DFT results

Crystal & Symmetry & System & lab value & Method & Remark & Result \\
\hline
hexagonal LaBr3 & P63/m & - & a = 7.965, c = 4.512 Å & revPBE & - & lattice constant a 8.479 Å; lattice constant c 4.429 Å \\
γ-nickel orthosilicate & - & - & volume = 9.30 Å³/atom (296 K, diffraction) & PBE0 & - & volume 9.3 Å³ per atom \\
CsBiGeS4 & No. 14 & - & CsBiGeS4 (monoclinic): band gap = 2.28 eV & DFT (PBEsol) & - & computed band gap 1.75 eV \\
CeAl2 (cerium dialuminide) & No. 227 & - & - & PBE0 & - & net magnetic moment 0.45 μB per atom \\
Tl4Ta2S11 & No. 2 & geometry: r2SCAN-rVV10 & - & B3LYP & - & computed band gap 2.58 eV \\
tetragonal BaTiO3 & P4mm & on the r2SCAN structure & band gap = 3.3 eV (n-type) & PBE0 & - & computed band gap 4.06 eV \\
nantokite (copper(I) chloride) & - & - & zone-centre TO phonon = 20.2 meV (zincblende, 4 K) & vdW-DF-cx & - & TO phonon at Γ 162 cm⁻¹ \\
orthorhombic yttrium orthoferrite & No. 62 & - & - & PBEsol+U, on the crystal relaxed again in that & the highest of several in any direction & LO phonon at Γ 635 cm⁻¹ \\
bismuth-I & - & - & shear modulus = 12 GPa (cast), Young's modulus = 31.7 GPa (298 K), Poisson's ratio = 0.33 (α-As type), C11 = 62.8 GPa (trigonal, single crystal, 293 K), C12 = 24.9 GPa (single crystal, 295 K), C13 = 24.5 GPa (trigonal, single crystal, 293 K, ultrasonic) & HSEsol & - & isotropic shear modulus 20.1 GPa; isotropic Young's modulus 51.5 GPa; isotropic Poisson's ratio 0.281; elastic constant C11 87.4 GPa; elastic constant C12 27.3 GPa; elastic constant C13 26.4 GPa \\
LuAg2 & No. 139 & - & a = 3.628, c = 9.113 Å (MoSi2 type) & HSE06 hybrid DFT & - & lattice constant a 3.656 Å; lattice constant c 9.253 Å \\
skutterudite PrRu4P12 & - & - & - & DFT (PBEsol) & - & formation energy -0.75 eV per atom \\
cotunnite-type CaH2 & Pnma & - & a = 5.925, b = 3.581, c = 6.776 Å (diffraction, on the paper's own axes) & DFT (PBE) & - & lattice constant a 5.894 Å; lattice constant b 3.568 Å; lattice constant c 6.760 Å \\
fluorite-type praseodymium dihydride & - & - & volume = 13.99 Å³/atom (diffraction) & r2SCAN+D3 & - & volume 14.1 Å³ per atom \\
NdIr2 & Fd-3m & - & a = 7.605 Å (diffraction) & DFT-LDA & - & lattice constant a 7.547 Å \\
rock-salt cadmium oxide & - & - & optical gap = 2.5 eV & revPBE & - & computed band gap 0.00 eV \\
Sr4V2O4(Se2O5)(SeO3)4 & No. 43 & - & a = 12.158, b = 25.161 Å (single crystal, 296 K, single-crystal X-ray diffraction, on the paper's own axes) & HSE06+D3 & - & lattice constant a 12.065 Å; lattice constant b 24.966 Å; lattice constant c 12.661 Å \\
Be2SiO4 & R-3 & - & formation enthalpy = -2149.3 kJ/mol (298.15 K) & DFT (PBE) & - & formation energy -2.75 eV per atom \\
zircon-type terbium phosphate & - & - & highest zone-centre phonon = 1049 cm⁻¹ (zircon, single crystal, 298 K, highest Raman-active mode, B1g internal; 11 of 12 expected Raman modes observed, polarized Raman) & optB88-vdW & without LO-TO splitting & highest zone-center phonon frequency 1015 cm⁻¹ \\
AgBiP2S6 & No. 2 & - & - & MS2 & it relaxed far from the starting structure & formation energy -0.29 eV per atom \\
corundum-type titanium(III) oxide & - & - & Debye temperature = 689.6 K (α-Al2O3 type (trigonal), single crystal, 300 K, from elastic constants, from Hill average moduli, ultrasonic pulse) & HSE06+D3 & - & Debye temperature 672 K \\
BaGa4Se7 (BGSe) & No. 7 & - & band gap = 2.73 eV & r2SCAN+D4 & - & computed least direct gap 2.14 eV \\
B1 potassium fluoride & - & - & formation enthalpy = -568.7 kJ/mol (298 K, thermochemical table) & RPBE & - & formation energy -2.63 eV per atom \\
spinel cadmium chromium selenide & - & - & a = 10.74 Å (diffraction) & HSE06+D3 & D3 may have made this false & lattice constant a 10.636 Å \\
URu2Si2 & No. 139 & - & - & revPBE & in its own antiferromagnetic order & net magnetic moment 0.00 μB per atom \\
LuNiC2 & No. 38 & - & - & vdW-DF3-opt2 & - & volume 11.4 Å³ per atom \\
half-Heusler YNiSb & - & - & - & DFT (PBE) & - & computed least direct gap 1.16 eV \\
Cs2Hg3I8 & No. 8 & geometry: r2SCAN-rVV10 & - & QSGW with the vertex & - & computed band gap 3.55 eV \\
CsTmZnTe3 & Cmcm & - & a = 4.347, b = 16.712, c = 11.516 Å (153 K, diffraction, on the paper's own axes) & optB88-vdW & - & lattice constant a 4.381 Å; lattice constant b 16.756 Å; lattice constant c 11.585 Å \\
permingeatite (Cu3SbSe4) & - & - & formation enthalpy = -178.6 kJ/mol (298 K, EMF) & r2SCAN meta-GGA & - & formation energy -0.24 eV per atom \\
GdAlO3 perovskite & Pnma & - & - & r2SCAN meta-GGA & - & cohesive energy 6.80 eV per atom \\
Pt2B & No. 194 & - & - & DFT (PBE) & - & lattice constant a 2.941 Å; lattice constant c 10.417 Å \\
CoGa2O4 (cobalt gallate) & No. 74 & - & - & r2SCAN+U & - & volume 10.3 Å³ per atom \\